HfZrO2S2 in P4mm (wavelength: 193) was studied in HSE06 with independent particles, where its linear absorption coefficient at a wavelength of 193 nm from HSE06 hybrid-functional bands equals 132.66 per μm and its ion-clamped IPA dielectric constant computed on HSE06 bands equals 7.71.
hematite (Fe2O3) (wavelength: 193) was studied in HSE06 with independent particles, where its linear absorption coefficient at a wavelength of 193 nm from HSE06 hybrid-functional bands equals 89.34 per μm, its ion-clamped IPA dielectric constant computed on HSE06 bands equals 5.18 and its Abbe value based on the HSE06 electronic structure equals 12.9. Experiment gives it an electronic permittivity of 6.7 (α, along c, 298 K, infrared-active phonon modes).
Pb3Lu2O6 in R-3c (wavelength: 193) was studied in HSE06 with independent particles, where its linear absorption coefficient at a wavelength of 193 nm from HSE06 hybrid-functional bands equals 71.40 per μm, its ion-clamped IPA dielectric constant computed on HSE06 bands equals 4.92 and its Abbe value based on the HSE06 electronic structure equals 18.9.
YAgO2 in R-3m (wavelength: 193) was studied in HSE06 with independent particles, where its linear absorption coefficient at a wavelength of 193 nm from HSE06 hybrid-functional bands equals 37.71 per μm, its ion-clamped IPA dielectric constant computed on HSE06 bands equals 4.05 and its Abbe value based on the HSE06 electronic structure equals 20.2.
defect chalcopyrite ZnAl2Te4 (wavelength: 193) was studied in HSE06 with independent particles, where its linear absorption coefficient at a wavelength of 193 nm from HSE06 hybrid-functional bands equals 155.85 per μm and its ion-clamped IPA dielectric constant computed on HSE06 bands equals 6.94.
MoO3 in Pna2_1 (wavelength: 193) was studied in HSE06 with independent particles, where its linear absorption coefficient at a wavelength of 193 nm from HSE06 hybrid-functional bands equals 108.46 per μm, its ion-clamped IPA dielectric constant computed on HSE06 bands equals 5.16 and its Abbe value based on the HSE06 electronic structure equals 15.4. When MoO3 (Pnma) is measured, the electronic permittivity is 5.31.
Within HSE06 with independent particles, Pb2ThS4 in I-42d (wavelength: 193) is found to have a linear absorption coefficient at a wavelength of 193 nm from HSE06 hybrid-functional bands of 156.45 per μm and an ion-clamped IPA dielectric constant computed on HSE06 bands of 9.45.
TeO2 in Pbcn (wavelength: 193) was studied in HSE06 with independent particles, where its linear absorption coefficient at a wavelength of 193 nm from HSE06 hybrid-functional bands equals 69.87 per μm, its ion-clamped IPA dielectric constant computed on HSE06 bands equals 3.86 and its Abbe value based on the HSE06 electronic structure equals 26.9. Measurements on TeO2 (alpha, tetragonal paratellurite, P41212) find an electronic permittivity of 5.38 (single crystal, along c, 300 K, FT-IR reflectance).
Within HSE06 with independent particles, Pb2CrOsO6 in R-3 (wavelength: 193) is found to have a linear absorption coefficient at a wavelength of 193 nm from HSE06 hybrid-functional bands of 87.82 per μm and an ion-clamped IPA dielectric constant computed on HSE06 bands of 6.72.
SrTiO3 in R-3c (wavelength: 193) was studied in HSE06 with independent particles, where its linear absorption coefficient at a wavelength of 193 nm from HSE06 hybrid-functional bands equals 94.60 per μm, its ion-clamped IPA dielectric constant computed on HSE06 bands equals 4.65 and its Abbe value based on the HSE06 electronic structure equals 20.8. As measured, SrTiO3 (perovskite, Pm-3m) has an electronic permittivity of 5.2.
HfOS in P2_13 (wavelength: 193) was studied in HSE06 with independent particles, where its linear absorption coefficient at a wavelength of 193 nm from HSE06 hybrid-functional bands equals 111.17 per μm, its ion-clamped IPA dielectric constant computed on HSE06 bands equals 5.96 and its Abbe value based on the HSE06 electronic structure equals 23.4.